Compound & Space group & System & experiment & Theory & Atomic volume [Å^3/atom] \\
\hline
titanium(IV) oxide-II & #60 & +1% uniaxial strain along [001] & unstrained TiO2 (P42/mnm): volume 10.41 Å³/atom (diffraction) & PET-MAD-S 1.6 (machine-learned potential) & 10.3 \\